First-principles data

Within HSE06, Se8 Sn3 Zr1 [P-3m1] is found to have a theoretical electronic band gap of 0.79 eV.

Within r²SCAN, a (11-20)-oriented B4 magnesium selenide surface (thickness t = 8.4 Å) is found to have a theoretical electronic band gap of 3.54 eV. Measurements on bulk MgSe (zinc blende, F-43m) find a band gap of 4.05 eV (300 K).

Within HSE06, lithium bismuthide (Li3Bi) [P63/mmc] is found to have a theoretical electronic band gap of 0.82 eV. Experiment gives Li3Bi (Fm-3m) a band gap of 0.7 eV (thermal gap).

Within r²SCAN, a (0 1 0)-oriented Hf1 O4 Sn1 surface [Pnc2] (thickness t = 9.8 Å) is found to have a theoretical electronic band gap of 2.94 eV.

Within TPSS, Pb2SSe [P4/nmm] is found to have a theoretical electronic band gap of 0.40 eV. Measurements on PbS0.5Se0.5 (alloy, Fm-3m) find a band gap of 0.33 eV (300 K).

Within GGA-PBE, a (1 0 0)-oriented Mo1 N2 Ti3 surface [Imm2] (thickness t = 6.3 Å) is found to have a theoretical electronic band gap of 0.00 eV.

Within WC, a (1 0 0)-oriented Co1 Fe1 Ni1 surface [I4mm] (thickness t = 3.7 Å) is found to have a theoretical electronic band gap of 0.00 eV.

Within r²SCAN, a (10-10)-oriented Hf1 Ni2 Sb1 surface [P63/mmc] (thickness t = 3.6 Å) is found to have a theoretical electronic band gap of 0.00 eV.

Within GGA-PBEsol, CrMnAs2 [Pmc21] is found to have a theoretical electronic band gap of 0.00 eV.

a (1 0 0)-oriented marcasite-type copper diselenide surface (thickness t = 12.7 Å) was studied in PBE+D3(BJ), where its theoretical electronic band gap equals 0.00 eV. In the lab, bulk CuSe2 (Pa-3) shows a band gap of 0 eV (a metal, no gap).

Within GGA-PBE, Pb3S2Se [P-3m1] is found to have a theoretical electronic band gap of 0.58 eV.

Within LDA, C1 Ge1 Si6 [Cm] is found to have a theoretical electronic band gap of 0.00 eV.

wurtzite cadmium selenide was studied in HSE06@PBE, where its theoretical electronic band gap equals 1.45 eV. Experimentally, it has a band gap of 1.7 eV (bulk).

A (11-20)-oriented slab of yttrium orthoaluminate (YAlO3) (~11 Å thick, indexed on the ordered crystal's axes, outermost O replaced by S) was studied in HSE06@PBE, where its theoretical electronic band gap equals 4.56 eV.

Within HSE06, zinc-blende AlAs [F-43m] is found to have a theoretical electronic band gap of 2.18 eV. Experiment gives it a band gap of 2.15 eV (zincblende, 300 K, indirect).

As2 Ga2 In1 P1 [Imm2] was studied in GGA-PBEsol, where its theoretical electronic band gap equals 0.45 eV.

A sheet of WMoTe2S2 was studied in LAK, where its theoretical electronic band gap equals 1.40 eV.

Within GGA-PBEsol, ordered Sc0.25Ga0.25Al0.5N [P2/m] is found to have a theoretical electronic band gap of 1.37 eV.

Within HSE06, Bi4 S1 Sb2 Te8 [C2/m] is found to have a theoretical electronic band gap of 0.62 eV.

Within r²SCAN, Li2TaNbO6 [R3] is found to have a theoretical electronic band gap of 3.83 eV.

AlB2-type hafnium diboride [P6/mmm] was studied in MS2, where its theoretical electronic band gap equals 0.00 eV. As measured, it has a band gap of 0 eV (a metal, no gap).

A (001) film of Pt2Ni3Cu (about 12 Å thick ({101} on the underlying tetragonal axes)) was studied in RPBE (remark: doubtful), where its theoretical electronic band gap equals 0.00 eV.

Within GGA-PBE, ordered NiPtGe0.5Si1.5 [Pm] is found to have a theoretical electronic band gap of 0.00 eV.

Within r²SCAN, Au6AsPS6 [R3] is found to have a theoretical electronic band gap of 1.71 eV.